Calculated properties

Compound	Space group	System	Theory	Remark	Result	expt.
trigonal Li2ZrF6	-	-	r2SCAN+rVV10	-	formation energy -3.72 eV/atom	-
NaVSi2O6	C2/c	-	MS2	-	bulk modulus 126 GPa	bulk modulus = 114.7 GPa (single crystal, single-crystal XRD in diamond-anvil cell to 11 GPa)
pyrite-type SiAs2	Pa-3	-	r2SCAN meta-GGA	-	cohesive energy 3.44 eV per atom	-
BaSnS2	P21/c	on the r2SCAN+rVV10 structure	CAM-B3LYP	-	calculated band gap 4.97 eV	band gap = 2.4 eV (monoclinic)
chalcopyrite ZnSnP2	I-42d	-	DFT (PBEsol)	-	isotropic shear modulus 40.7 GPa; isotropic Young's modulus 103 GPa; isotropic Poisson's ratio 0.265; elastic constant C11 108 GPa; elastic constant C12 55.1 GPa; elastic constant C13 55.0 GPa	-
zinc-blende GaN	F-43m	-	rev-vdW-DF2	-	formation energy -0.56 eV/atom	GaN (P63mc): formation enthalpy = -160 kJ/mol, or -0.85 eV/atom
Li2EuGeS4	I-42m	-	DFT (PBE)	-	spin moment of Eu 6.80 μB	-
Pb2VO2(SeO3)2Cl	P2_1	-	r2SCAN meta-GGA	-	volume 15.9 Å³/atom	volume = 15.75 Å³/atom (293 K, diffraction)
RbBiGeS4	P2_1/c	-	B3LYP	it relaxed far from the starting structure	lattice constant a 6.909 Å; lattice constant b 7.481 Å; lattice constant c 18.422 Å; cell angle β 106.13 degrees	-
KInS2	C2/c	-	HSE06 hybrid DFT	-	calculated band gap 3.20 eV	-
V6O13	C2/m	-	HSEsol	-	spin moment of V 0.79 μB; spin moment of O 0.21 μB	-
312 MAX phase Ti3GeC2	-	-	revPBE+D3	the same as without the splitting, since it is a metal in revPBE+D3	highest phonon at Γ with LO-TO splitting 699 cm⁻¹	-